Simulation summary

Ag7Cu [I4/mmm]; BEEF-vdW; density of states within about 0.4 eV of the Fermi level: 0.274 states/eV per atom
SrSeO$_{3}$(100) slab [Pnma], slab thickness = 6.2 Å; DFT (r2SCAN); ionization energy: 5.83 eV
GaCu$_{2}$CaGe [Imm2], neutral Cu-on-Ge antisite defect, relative to the pure elements, supercell of 25 atoms; MACE-MPA-0 (machine-learned potential); formation energy: 0.81 eV
CrCo3 [P63/mmc], (0001) surface, 7.8 Å film; DFT (LDA) (remark: doubtful); density of states within about 0.2 eV of the Fermi level: 1.217 states/eV per atom; spin polarisation near the Fermi level: -50.64 %; largest spin moment on one atom: 1.525 μB
ordered Hg$_{0.5}$Zn$_{0.5}$S$_{0.75}$Se$_{0.25}$ [Cm]; SevenNet-0 (machine-learned potential); formation energy: -0.44 eV/atom
NbTa$_{5}$As$_{3}$P$_{3}$ [P3m1]; optB88-vdW; density of states within about 0.4 eV of the Fermi level: 0.234 states/eV per atom
Sn$_{3}$Hf$_{5}$ [P6$_{3}$/mcm], Nb-on-Hf substitution (8-fold site), 1-in-20 replacement; optB88-vdW; density of states within about 0.4 eV of the Fermi level: 0.609 states/eV per atom
PtSn4-type Sn$_{4}$Ir(010) slab, slab thickness = 11.5 Å; r2SCAN+SOC; calculated band gap: 0.00 eV; vs expt.: bulk Sn4Ir (I41/acd): band gap 0 eV (a metal, no gap)
ZnZr$_{2}$C [Cmcm]; DFT (r2SCAN); calculated band gap: 0.00 eV
L12 Pd$_{3}$V; hybrid DFT (HSE06); density of states within about 0.4 eV of the Fermi level: 0.492 states/eV per atom; spin polarisation near the Fermi level: 21.83 %; largest spin moment on one atom: 1.980 μB
NaCdAs [Pnma], (001) surface, 12.0 Å film; DFT (r2SCAN); electron affinity: 3.01 eV
TiVO4 [P-1], N substituting for O (site 3 of 4), 1 in 24; DFT (r2SCAN); net spin moment of the cell: 5 μB; largest spin moment on one atom: 0.765 μB
ZnPdYb(001) slab [Pnma], slab thickness = 7.8 Å; N12 (remark: doubtful: it includes the strain energy of another functional's geometry); surface energy: 1.16 J/m2
AlGa$_{2}$Hf$_{2}$ [Fdd2]; PET-OMAD-S (machine-learned potential); formation energy: -0.53 eV/atom
MgMoN2 [P63/mmc], Mn substituting for Mg, 12.5% Mn; PBEsol+DMFT; largest lasting moment of a d shell in the paramagnet: 4.594 μB; largest instantaneous moment of a d shell: 4.640 μB
Ga$_{2}$GeBi [I-42d]; DFT (r2SCAN); lattice constant a: 6.014 Å; lattice constant c: 12.00 Å; density: 6.443 g/cm³; mean distance to the nearest neighbour: 2.537 Å; shortest distance between two atoms: 2.464 Å
CsCl-type FeSi(110) slab, slab thickness = 13.5 Å; WC (remark: doubtful: it includes the strain energy of another functional's geometry); surface energy: 1.97 J/m2
Sr$_{4}$O$_{3}$F$_{2}$(010) slab [C2/m], slab thickness = 7.2 Å; HSEsol; calculated smallest direct gap: 3.110 eV
ZrNbTi6Si8 [P2/m], neutral Si vacancy (next to 1 Nb, 4 Si, 5 Ti and 2 Zr), 32-atom cell, from the pure elements; hybrid DFT (HSE06) (remark: doubtful: it includes the strain energy of another functional's geometry); formation energy: 2.01 eV
FeCuSb [P4/nmm]; PBEsol+DMFT; largest lasting moment of a d shell in the paramagnet: 1.906 μB; largest instantaneous moment of a d shell: 2.367 μB; mass enhancement of the quasiparticles: 4.672
RhSr$_{3}$N$_{3}$ [P6$_{3}$/m]; DFT (PBEsol); volume: 18.7 Å³/atom
La2RhSn4 [Amm2], (010) surface, 11.5 Å film; hybrid DFT (HSE06) (remark: doubtful: the cell's symmetry or starting geometry may have kept it from a lower structure); density of states within about 0.2 eV of the Fermi level: 0.550 states/eV per atom
CuPdV$_{3}$ [I4mm], neutral Cu-on-Pd antisite defect, relative to the pure elements, supercell of 25 atoms; PET-MAD-S 1.6 (machine-learned potential); formation energy: 0.71 eV
half-Heusler NiTiGe; MACE-MPA-0+D3(BJ) (machine-learned potential); shear modulus (Hill average): 70.49 GPa; Young's modulus (Hill average): 182.7 GPa; elastic constant C11: 227.4 GPa; elastic constant C12: 109.9 GPa; elastic constant C44: 79.61 GPa; Poisson's ratio (Hill average): 0.296
TiAuZn2 [Fm-3m]; DFT (r2SCAN); formation energy: -0.23 eV/atom
InRh$_{2}$Si [P4/mmm], Sn-on-In substitution, 1-in-8 replacement; DFT (PBEsol); substitution energy: 0.43 eV
CsSbF$_{4}$ [C2], O-on-F substitution (1-fold site), 1-in-16 replacement; WC (remark: doubtful: it includes the strain energy of another functional's geometry); substitution energy: 2.74 eV
Ba3ZnN2O [P4/mmm]; LMBJ; calculated widest gap near the Fermi level: 1.304 eV; calculated gap between filled and empty levels: 1.304 eV
Sb$_{2}$SeTe$_{2}$ [C2/m], two-dimensional (2D) nanosheet, 1 monolayer; hybrid DFT (HSE06); ionization energy: 5.42 eV
Sr2Ag2Ge [C2/c], (010) surface, 6.0 Å film; PET-OMAD-S (machine-learned potential); surface energy: 0.64 J/m2
Fe3S4 [C2/m]; BLYP; density of states within about 0.4 eV of the Fermi level: 0.899 states/eV per atom; spin polarisation near the Fermi level: -34.19 %; largest spin moment on one atom: 1.693 μB; vs expt.: Fe3S4 (Fd-3m): ordered moment 3.25 μB (for Fe, 10 K, neutron powder diffraction)
TaSi$_{3}$C$_{4}$ [Amm2]; DFT (r2SCAN); density of states within about 0.4 eV of the Fermi level: 0.252 states/eV per atom